First-principles data

Within DFT (LDA), SnZnSc2O6 (P-6m2, #187) is found to have a calculated smallest direct gap of 0.576 eV. Within DFT (r2SCAN), CuAl2 (Immm, #71) is found to have a density of states within about 0.2 eV of the Fermi level of 0.329 states/eV per atom and a mean Fermi velocity of 11.21 10⁵ m/s. HfZr2SiO8 (I-4) was studied in DFT-PBEsol, where its volume equals 10.5 Å³/atom. magnetite (Fe3O4) (Fd-3m, #227) (-1.2% uniaxial deformation along [111]) was studied in CHGNet 0.3.0 (machine-learned potential) (remark: not the ground state), where its energy relative to the unstrained cell equals -1.899 meV/atom and its uniaxial stress, positive in tension equals -2.217 GPa. Within MACE-MPA-0 (machine-learned potential), stannite-type ZnCu2SiS4 (remark: without LO-TO splitting) is found to have a highest zone-center phonon frequency of 459 cm-1. SnZrBa2O6 (P4/mmm, #123) (ordered, space group P4/mmm, 33% unlike pairs) was studied in HSE03, where its calculated band gap equals 3.32 eV. Experimentally, BaZr0.5Sn0.5O3 (alloy, Pm-3m) has a band gap of 4.2 eV (UV-vis diffuse reflectance at room temperature). Within DFT (r2SCAN), W3MoSi8 (Cmmm) (+0.5% biaxial strain in the (100) plane) is found to have an energy relative to the unstrained cell of 1.193 meV/atom and a mean in-plane stress, positive in tension of 2.920 GPa. ZrFe2PbO6 (P4/mmm, #123) (at p = 6 GPa) was studied in DFT-PBEsol, where its net magnetic moment equals 0.36 μB/atom. Within DFT-PBE, NbTiBa2O6 (P4/mmm, #123) (-1% uniaxial deformation along [100]) is found to have a volume of 13.6 Å³/atom. Within DFT-PBEsol, Al4Cu2NiPt (Pmmm, #47) (under biaxial strain of +2% in the (001) plane, other dimensions fixed) is found to have a mean distance to the nearest neighbour of 2.578 Å, a shortest distance from Al to its first shell of neighbours of 2.556 Å and a longest distance from Al to its first shell of neighbours of 3.073 Å. Within PET-OMat-S (machine-learned potential), RbBiTe2 (P63/mmc) is found to have a volume of 40.0 Å³/atom. CdI2-type PtSe2 ((0001)-plane biaxial strain: +1%) was studied in vdW-DF-cx, where its density of states within about 0.2 eV of the Fermi level equals 0.246 states/eV per atom, its energy relative to the unstrained cell equals 2.033 meV/atom and its mean in-plane stress, positive in tension equals 1.459 GPa. SbVSe4 (P-6m2, #187) was studied in PBE+D3(BJ), where its net magnetic moment equals 0.15 μB/atom. Within PBE+U, MnIn2O5 (Cmc2_1, #36) is found to have a largest spin moment on one atom of 3.240 μB. Within DFT (r2SCAN), a freestanding sheet of VS2 (in-plane uniaxial ε = +3%, ⊥ shortest lattice translation) is found to have a lowest optical phonon at the zone centre (negative if imaginary) of 183.7 cm⁻¹. Within DFT-PBE, Ga2InAs3 (P6_3mc, #186) is found to have a density of 5.156 g/cm³, a mean distance to the nearest neighbour of 2.523 Å, a lattice constant a of 4.157 Å, a lattice constant c of 20.62 Å and a mean distance from the As site to its 4 nearest neighbours of 2.558 Å. Within DFT-PBEsol, RuPbO3 (Pm-3m, #221) is found to have a density of 9.796 g/cm³, a mean distance to the nearest neighbour of 2.124 Å, a lattice constant a of 3.923 Å and a mean distance from the Pb site to its 12 nearest neighbours of 2.774 Å. Within HSE06+D3(BJ), KCuO (I4/mmm) is found to have a calculated band gap of 2.96 eV. Within DFT-PBEsol, ScLaBiAlO6 (R3) is found to have a hole mass (harmonic mean over directions) of 2.169 m_e. MoTi (Pm-3m, #221) was studied in MACE-MPA-0 (machine-learned potential), where its energy relative to the Cmmm structure equals 57.16 meV/atom. Within HSEsol, BiTeBr (P6_3mc, #186) is found to have a calculated smallest direct gap of 1.649 eV. When BiTeBr (P3m1) is measured, the smallest direct gap is 0.59 eV (absorption edge). Within PBE+D3(BJ), MoNbS4 (P-6m2, #187) (+1% uniaxial deformation along [1-100]) is found to have a volume of 18.0 Å³/atom. Pd3LaN2I2 (Cc, #9) was studied in DFT-PBEsol, where its volume equals 22.7 Å³/atom. Within DFT-PBEsol, SbGaAs2 (R3m, #160) (remark: doubtful: the cell is unstable against strain in DFT) is found to have an elastic constant C11 of 83.81 GPa, an elastic constant C12 of 31.63 GPa, an elastic constant C13 of 15.11 GPa, an elastic constant C33 of 45.23 GPa and an elastic constant C44 of -14.98 GPa.